First-principles data

We ran BEEF-vdW on Au5Ge (C2/m, no. 12) (remark: doubtful: it relaxed to a cell whose proportions differ from the given one's by over 8%) and found that its E_form is 0.05 eV per atom. We ran LAK on TaSi3Ge4 (Pm, no. 6) and found that its DOS within ~0.2 eV of E_F is 0.510 states/eV per atom. When Pb4Se3Te (Cmmm) is calculated with LAK, the cell volume per atom is 32.9 Å3/atom. We ran PBEsol on MgHgZn2Te4 (I-42m, no. 121) and found that its K_0 is 44 GPa. When Y3Sc2AlN6 (C2/m) is calculated with HSE06, the theoretical density is 5.167 g/cc, the ⟨d_NN⟩ is 2.227 Å, the a is 10.24 Å, the b-axis length is 4.712 Å, the lattice constant c is 6.547 Å and the lattice angle β of the conventional cell is 108.0 deg. Experimentally, W (Im-3m) has a volume of 15.85 Å³/atom (diffraction). We ran GFN1-xTB (tight binding) on W and found that its cell volume per atom is 17.1 Å3/atom. When Ba2AgCu (R3m, no. 160) (-3% biaxial strain in the (11-20) plane, other dimensions held) is calculated with LDA, the DOS within ~0.2 eV of E_F is 0.531 states/eV per atom, the Fermi velocity averaged over the Fermi surface is 4.466 10⁵ m/s, the elastic strain energy is 10.63 meV atom⁻¹ and the average in-plane normal stress (+ tensile, − compressive) is -1.726 GPa. We ran vdW-DF-cx on Li3N (Pm-3m, no. 221) (+2% uniaxial strain along [001]) and found that its elastic strain energy is 1.817 meV atom⁻¹ and its longitudinal stress in uniaxial tension (+) or compression (−) is 1.937 GPa.